r2SCAN+D4 gives orthorhombic C2H6O2S (space group Cmcm) a formation energy of -0.5 eV per atom. Experiment gives it a formation enthalpy of -449.8 kJ/mol, or -0.4238 eV/atom (quoted from NIST WebBook).